Calculated properties

| compound | symmetry | case | method | result | experimental value |
|---|---|---|---|---|---|
| orthorhombic In2Ag3 | Fddd | - | r²SCAN | lattice constant a 3.082 Å; lattice constant b 9.881 Å; lattice constant c 26.36 Å; density 9.156 g/cm³; mean distance to the nearest neighbour 2.855 Å; shortest distance from Ag to another atom 2.829 Å | - |
| orthorhombic pentacopper silicide (Cu5Si) | Amm2 | - | r²SCAN | lattice constant a 4.101 Å; lattice constant b 2.656 Å; lattice constant c 12.82 Å; density 8.226 g/cm³; mean distance to the nearest neighbour 2.494 Å | Cu5Si (cubic, P4332): density 7.9 g/cm³ |
| trigonal Pt3HfSe6Te2 | P3m1 | - | r²SCAN+D3(BJ) | lattice constant a 3.808 Å; lattice constant c 22.18 Å; density 8.898 g/cm³; mean distance to the nearest neighbour 2.592 Å | - |
| tetragonal PdBaSiGe2 | I4mm | +2.25% biaxial strain in the (001) plane | r²SCAN | lattice constant a 4.647 Å; lattice constant c 10.02 Å; density 6.402 g/cm³; mean distance to the nearest neighbour 2.714 Å; shortest distance from Ge to its first shell of neighbours 2.581 Å; longest distance from Ge to its first shell of neighbours 2.705 Å | - |
| Cu2Te | Cmcm | +2% biaxial strain in the (010) plane | r²SCAN+D3(BJ) | lattice constant a 4.154 Å; lattice constant b 13.89 Å; lattice constant c 4.041 Å; density 7.257 g/cm³; mean distance to the nearest neighbour 2.506 Å; shortest distance from Te to its first shell of neighbours 2.546 Å | unstrained Cu2Te (phase not stated): density 7.27 g/cm³ |
| triclinic K2Sb2SSe3 | P1 | at 6 GPa | HSE06 | lattice constant a 5.912 Å; lattice constant b 6.108 Å; lattice constant c 7.010 Å; density 4.892 g/cm³; mean distance to the nearest neighbour 2.639 Å; shortest distance from Sb to its first shell of neighbours 2.405 Å | - |
| monoclinic C4O2S4 | P21/c | - | HSE06+D3 | lattice constant a 4.058 Å; lattice constant b 10.90 Å; lattice constant c 8.438 Å; density 1.922 g/cm³; mean distance to the nearest neighbour 1.443 Å; β of the conventional cell 105.3 ° | a = 3.932, b = 10.886, c = 8.3 Å (on the paper's own axes) |
| LiUO3 | R-3c | - | PBEsol | lattice constant a 5.424 Å; lattice constant c 14.94 Å; density 7.666 g/cm³; mean distance to the nearest neighbour 1.977 Å | - |
| orthorhombic ZnBa2S3 | Pnma | - | HSE06 | lattice constant a 12.07 Å; lattice constant b 4.218 Å; lattice constant c 12.67 Å; density 4.491 g/cm³; mean distance to the nearest neighbour 2.631 Å | a = 12.05, b = 4.21, c = 12.65 Å (diffraction, on the paper's own axes), density 4.5 g/cm³ (orthorhombic, experimental) |
| tetragonal GaBiO3 | P4mm | - | HSE06+D3 | lattice constant a 3.655 Å; lattice constant c 4.758 Å; density 8.535 g/cm³; mean distance to the nearest neighbour 1.966 Å | - |
| α-stannous selenide | Pnma | -1.5% uniaxial strain along [001] | r²SCAN+rVV10 | lattice constant a 11.63 Å; lattice constant b 4.154 Å; lattice constant c 4.504 Å; density 6.033 g/cm³; mean distance to the nearest neighbour 2.751 Å; shortest distance from Se to its first shell of neighbours 2.751 Å | SnSe (orthorhombic Pnma layered): a = 11.48, b = 4.15, c = 4.43 Å (ceramic, 300 K, Pnma setting, XRD, on the paper's own axes); unstrained SnSe (Pnma): density 6.2 g/cm³ |
| Cr3C2 | Pnma | at 3 GPa | r²SCAN | lattice constant a 5.423 Å; lattice constant b 2.779 Å; lattice constant c 11.35 Å; density 6.990 g/cm³; mean distance to the nearest neighbour 1.997 Å; shortest distance from Cr to its first shell of neighbours 1.982 Å | Cr3C2 (Pnma): a = 5.54, b = 2.833, c = 11.494 Å (diffraction, on the paper's own axes); Cr3C2 (orthorhombic, Pnma) at ambient pressure: density 6.7 g/cm³ (X-ray density) |
| monoclinic Cr2TiS6 | C2/m | -0.75% uniaxial strain along [010] | rVV10 | lattice constant a 12.49 Å; lattice constant b 3.372 Å; lattice constant c 8.071 Å; density 3.495 g/cm³; mean distance to the nearest neighbour 2.370 Å; shortest distance from S to its first shell of neighbours 2.358 Å | - |
| tetragonal Au2InSb | P4/mmm | - | PBEsol | lattice constant a 3.977 Å; lattice constant c 5.665 Å; density 11.68 g/cm³; mean distance to the nearest neighbour 2.812 Å | - |
| tetragonal Hf3MgN4 | I4/mmm | +2.25% uniaxial strain along [001] | r²SCAN | lattice constant a 4.448 Å; lattice constant c 9.177 Å; density 11.27 g/cm³; mean distance to the nearest neighbour 2.224 Å; shortest distance from Mg to its first shell of neighbours 2.224 Å; longest distance from Mg to its first shell of neighbours 2.279 Å | - |
| tetragonal Ga4Au3NiCa2 | P-4m2 | - | r²SCAN | lattice constant a 4.215 Å; lattice constant c 10.84 Å; density 8.700 g/cm³; mean distance to the nearest neighbour 2.673 Å | - |
| Ge3AsO4F3 | P1 | - | PBEsol | lattice constant a 4.663 Å; lattice constant b 6.876 Å; lattice constant c 7.044 Å; density 3.574 g/cm³; mean distance to the nearest neighbour 1.814 Å | - |
| rhombohedral TlLiKAs | R3m | - | r²SCAN | lattice constant a 4.394 Å; lattice constant c 20.29 Å; density 4.777 g/cm³; mean distance to the nearest neighbour 2.891 Å | - |
| trigonal Ru2SrO6 | P-31m | +1.5% biaxial strain in the (11-20) plane | r²SCAN | lattice constant a 5.307 Å; lattice constant c 5.193 Å; density 5.132 g/cm³; mean distance to the nearest neighbour 1.999 Å; shortest distance from Ru to its first shell of neighbours 1.925 Å; longest distance from Ru to its first shell of neighbours 1.940 Å | unstrained Ru2SrO6 (P-31m): a = 5.207, c = 5.222 Å (7.5 K, neutron powder diffraction) |
| monoclinic CdAgCuSiSe2Te2 | C2 | - | HSE06 | lattice constant a 8.488 Å; lattice constant b 11.76 Å; lattice constant c 6.022 Å; density 5.573 g/cm³; mean distance to the nearest neighbour 2.479 Å | - |
| rhombohedral Ga2In5As7 | R3m | - | r²SCAN | lattice constant a 4.234 Å; lattice constant c 72.68 Å; density 5.466 g/cm³; mean distance to the nearest neighbour 2.560 Å | - |
| trigonal Pt2Co9Fe | P3m1 | +1% biaxial strain in the (11-20) plane | PBEsol | lattice constant a 2.577 Å; lattice constant c 24.55 Å; density 11.58 g/cm³; mean distance to the nearest neighbour 2.453 Å; shortest distance from Fe to its first shell of neighbours 2.495 Å; longest distance from Fe to its first shell of neighbours 2.683 Å | - |
| monoclinic Al3Pd7 | C2/m | - | r²SCAN | lattice constant a 13.59 Å; lattice constant b 4.054 Å; lattice constant c 5.415 Å; density 9.507 g/cm³; mean distance to the nearest neighbour 2.536 Å; β of the conventional cell 104.8 ° | - |
| trigonal TlMgO6Br | P312 | - | r²SCAN | lattice constant a 5.071 Å; lattice constant c 4.668 Å; density 6.463 g/cm³; mean distance to the nearest neighbour 1.879 Å | - |